Computed values

Compound  Space group  System  Functional  Remark  Result  observed
NiCo₂CrN  P4/mmm  -  BEEF-vdW  -  density of states within about 0.2 eV of the Fermi level 0.960 states/eV per atom; spin polarisation near the Fermi level -15.32 %; largest spin moment on one atom 1.791 μB  -
Mg2VPt5B2  P4/mbm  -  DFT (PBE)  -  computed gap between filled and empty bands at the mesh's k-points, which can be wider than the band gap (0 if under 0.1 eV) 0.00 eV  -
RuIrCuZn  F-43m  -  DFT-LDA  doubtful: the average over energy may be far from the value at the Fermi level itself, and can even change the other way  density of states within about 0.2 eV of the Fermi level 0.918 states/eV per atom  -
alpha-N  Pa-3  -1.2% uniaxial strain along [110]  rVV10  doubtful  computed band gap 0.00 eV  N2 (Pa-3): optical gap = 8.5 eV (film, 6 K, VUV absorption)
Ni₂Co₃CuTa₂  Cmmm  -  hybrid DFT (HSE06)  without LO-TO splitting  top optical phonon 291 cm⁻¹  -
cubic double perovskite strontium aluminum tantalate  -  (110) in-plane biaxial strain of +0.5%  DFT (r2SCAN)  -  density 6.674 g/cm³; mean distance to the nearest neighbour 2.091 Å; shortest distance from Al to its first shell of neighbours 1.915 Å; longest distance from Al to its first shell of neighbours 1.926 Å; strain normal to the (110) plane -0.294 %  -
V₆N  P3̄1m  -  hybrid DFT (HSE06)  -  density of states within about 0.2 eV of the Fermi level 0.836 states/eV per atom  -
cubic BaTiO3  Pm-3m  -  B3LYP  -  computed smallest direct gap 3.618 eV  band gap = 3.41 eV (thermal gap from high-temperature equilibrium conductivity (above 600 C), conductivity minimum vs PO2)